DFT results

compound	symmetry	system	functional	remark	result	expt.
Na2TaNbO6	Pm	-	PBE0@PBE	-	computed smallest direct gap 4.848 eV	-
ordered Ga₁.₅Al₀.₅O₃	Cm	uniaxial strain ε = +1.2% along [100]	DFT-PBEsol	-	electron effective mass 0.27 electron masses	-
In3GaSe2S2	P3m1	-1.5% biaxial strain in the (0001) plane	DFT (LDA)	-	hole mass (harmonic mean over directions) 0.287 m_e; energy relative to the unstrained cell 3.519 meV/atom; mean in-plane stress, positive in tension -1.510 GPa	-
VN	P6₃/mmc	-	DFT-r2SCAN	-	volume 8.6 Å³ per atom	VN (Fm-3m): volume 8.79 Å³/atom (diffraction)
ordered Ge₀.₅Si₀.₅O₂	F4̄3m	-	DFT-PBEsol	-	volume 18.9 Å³ per atom	-
ordered RuGe₀.₅Si₀.₅	Pmc2₁	-	DFT-PBEsol	-	formation energy -0.41 eV per atom	-
ordered SnS₁.₇₅Te₀.₂₅	R3m	-	DFT-PBEsol	doubtful: the gap is so narrow that the bands may be inverted	hole mass (harmonic mean over directions) 0.822 m_e	-
GeSc₂Se₂Te₂	I4̄m2	(001) in-plane biaxial strain of -0.8%	DFT-PBE	-	volume 26.3 Å³ per atom	-
Cr3Si-type Mo₃Os	-	-	DFT-PBE	-	density of states within about 0.2 eV of the Fermi level 1.012 states/eV per atom	-
AgCu7O4	R-3m	-	DFT-PBEsol	-	lattice constant a 6.063 Å; lattice constant c 14.89 Å; density 6.481 g/cm³; mean distance to the nearest neighbour 1.850 Å	-
InGaPAs	Pmm2	+2.4% uniaxial strain along [010]	SevenNet-l3i5+D3(BJ) (machine-learned potential)	-	lowest optical phonon at the zone centre (negative if imaginary) 78.41 cm⁻¹	-
SiIn	I-4m2	at 1 GPa	PW91	-	volume 21.8 Å³ per atom	-